Calculated properties

L12 TiPt3 in Pm-3m / DFT-r2SCAN / width of the spectral range with hyperbolic behavior: 0.00 eV / C*: 5 / L* colour parameter: 83 / red–green coordinate a*: 2 / b* color value (+ yellow, − blue): -5 / lowest plasma energy ħω_p over all polarisations: 2.60 eV
Ga2 Mg1 Y2 in P4/mbm, wavelength: 633, thickness: 10 / PBE, for the best-conducting or the mean polarisation / lowest plasmon energy for the most conductive or the average polarisation: 12.67 eV
CaP2Br2 in P21 / r2SCAN+rVV10, averaged at 300 K / ⟨m_h*⟩: 0.50 m_e
La4Si3 in Cmcm / DFT-r2SCAN / formation enthalpy: -0.71 eV/atom
Cu1 Na2 P1 in Cmcm / DFT-HSE06 / calculated E_g^dir: 1.49 eV
Sn3F8 in C2/m / r2SCAN with independent particles and HSE06's gap, where absorption reaches 1 per μm (remark: by direct transitions alone, 0.23 eV above the indirect gap) / optical absorption edge taken at α = 1 μm⁻¹: 4.85 eV
Cs1 F6 Ta1 in R-3 / DFT-HSE06 / calculated bandgap energy: 8.69 eV
As1 Na1 S2 in P2_1/c / DFT-HSE06 / calculated E_g^dir: 2.07 eV [expt.: band gap 2.23 eV]